DFT results

tetragonal Se$_{4}$SnTi [P$\bar{4}$2c], 4.5 GPa by DFT-HSE06 (remark: doubtful) => calculated smallest direct gap 0.922 eV
cubic CoIr$_{7}$ [Fm$\bar{3}$m] by PBEsol+DMFT => largest lasting moment of a d shell in the paramagnet 0.716 μB, largest instantaneous moment of a d shell 1.598 μB, mass enhancement of the quasiparticles 1.253
trigonal Be$_{2}$Cd$_{2}$SeTe$_{3}$ [P3m1] by DFT-PBEsol => volume 26.4 Å³ per atom
tetragonal HfIn$_{2}$Pt$_{12}$Zr [I4/mmm], under biaxial strain of +4.5% in the (110) plane by r2SCAN+D3(BJ)-ATM => volume 16.6 Å³ per atom
monoclinic CBr4 [C2/c], at 8 GPa by r2SCAN+D3(BJ) (remark: doubtful) => hole mass (harmonic mean over directions) 0.964 m_e
BaPbTi2O6 [Amm2] by DFT-PBEsol (remark: without LO-TO splitting) => highest zone-center phonon 682 cm⁻¹
rhombohedral CdF$_{3}$Na [R3c], +1% axial strain in the [11$\bar{2}$0] direction by DFT-HSE06 => volume 14.7 Å³ per atom
GaAl3B2N6 [P3m1], at 5 GPa by DFT-PBEsol (remark: doubtful) => electron effective mass 0.70 electron masses
tetragonal Co$_{4}$Ga [I4/m], under biaxial strain of -3.6% in the (001) plane by DFT-PBEsol => magnetic moment 1.03 μB per atom
monoclinic Fe$_{7}$Ni$_{3}$ [C2/m], +2% axial strain in the [001] direction by HISS => calculated band gap 0.00 eV
hexagonal CdCu$_{6}$In [P$\bar{6}$m2] by DFT-r2SCAN => formation energy 0.02 eV per atom
tetragonal Cu$_{2}$InU$_{2}$ [P4/mbm] by DFT (LDA) (remark: not the ground state) => volume 18.7 Å³ per atom
MgZn3Se4 [C2/m] by PET-MAD-S 1.6 (machine-learned potential) => lowest optical phonon at the zone centre (negative if imaginary) -55.89 cm⁻¹
rhombohedral Cl$_{3}$Ge [R$\bar{3}$], 1 GPa by HSE06+D3 => volume 29.0 Å³ per atom
tetragonal AuCoSn [I4/mmm] by PBEsol+DMFT => largest lasting moment of a d shell in the paramagnet 0.485 μB, largest instantaneous moment of a d shell 1.478 μB, mass enhancement of the quasiparticles 1.703
α-diplatinum silicide, (100) in-plane biaxial strain of +3.6%, no out-of-plane cell relaxation by DFT-HSE06 => density of states within about 0.2 eV of the Fermi level 0.210 states/eV per atom, mean Fermi velocity 12.65 10⁵ m/s, energy relative to the unstrained cell 54.24 meV/atom, mean in-plane stress, positive in tension 13.88 GPa
tetragonal FeIr$_{2}$PdTi$_{2}$Tl$_{2}$ [P$\bar{4}$m2], at the lattice parameters of Ti$_{2}$FeIr$_{2}$PdAl$_{2}$ by DFT-r2SCAN => elastic constant C44 138.1 GPa, largest spin moment on one atom 1.767 μB
orthorhombic Cd$_{3}$Mg$_{2}$S$_{3}$Se$_{2}$ [Imm2], -1% axial strain in the [001] direction by DFT-r2SCAN => electron effective mass 0.19 electron masses
orthorhombic Al$_{4}$Cu$_{2}$Ni [Cmmm] by DFT-HSE06 => lowest optical phonon at the zone centre (negative if imaginary) 103.4 cm⁻¹
trigonal S$_{5}$Se$_{2}$TeZr$_{4}$ [P3m1], 4 GPa by DFT (LDA) (remark: doubtful: the average over energy may be far from the value at the Fermi level itself, and can even change the other way) => density of states within about 0.4 eV of the Fermi level 0.473 states/eV per atom
tetragonal Hg$_{3}$Ir$_{4}$Si [I4/mmm] by DFT-PBEsol => volume 15.8 Å³ per atom
monoclinic BiCl$_{6}$Cr [C2] by PBEsol+DMFT => largest lasting moment of a d shell in the paramagnet 3.037 μB, largest instantaneous moment of a d shell 3.192 μB
tetragonal uranium diarsenide [P4/nmm] by DFT-HSE06 => density of states within about 0.2 eV of the Fermi level 0.230 states/eV per atom, spin polarisation near the Fermi level 6.68 %, largest spin moment on one atom 1.904 μB; vs measured: ordered moment = 1.61 μB (for U)
C6H8I4Hg2N2 [P-1] by r2SCAN+D4 => lowest optical phonon at the zone centre (negative if imaginary) 15.34 cm⁻¹, mean electronic relative permittivity 3.700, long-wavelength refractive index (mean over directions) 1.924
O1-nickel dioxide [P$\bar{3}$m1], -1.6% axial strain in the [1$\bar{1}$00] direction by DFT (LDA) (remark: doubtful: it relaxed to a cell whose proportions differ from the given one's by over 8%) => electron effective mass 0.73 electron masses
tetragonal Ca$_{3}$Se$_{4}$Sn [P4/mmm] by DFT-r2SCAN => bulk modulus 52 GPa
tetragonal AlCu$_{4}$Y$_{5}$ [P4/mmm], at the lattice parameters of Sc$_{5}$Cu$_{4}$Al by PET-OMat-S (machine-learned potential) => shear modulus (Hill average) 46.46 GPa, Young's modulus (Hill average) 125.8 GPa, elastic constant C11 181.6 GPa, elastic constant C12 120.4 GPa, elastic constant C13 130.0 GPa, elastic constant C33 170.4 GPa
Fe6SnSi [P4/mmm] by DFT-PBEsol => density of states within about 0.2 eV of the Fermi level 0.793 states/eV per atom, spin polarisation near the Fermi level -26.26 %, largest spin moment on one atom 2.596 μB
monoclinic Mo$_{3}$Nb$_{2}$Ta [P2/m], under biaxial strain of -1% in the (001) plane by DFT-PBEsol => density of states within about 0.2 eV of the Fermi level 0.623 states/eV per atom, energy relative to the unstrained cell 3.012 meV/atom, mean in-plane stress, positive in tension -2.661 GPa
tetragonal Ge$_{2}$MoNb$_{2}$ [P4/mbm] by DFT-PBEsol => bulk modulus 202 GPa
orthorhombic Co$_{4}$NiPd [Amm2] by EAM (force field) => lowest optical phonon at the zone centre (negative if imaginary) 84.69 cm⁻¹
orthorhombic AsB$_{7}$N$_{3}$P$_{3}$ [Imm2], +2.4% axial strain in the [001] direction by GFN1-xTB (tight binding) => volume 9.5 Å³ per atom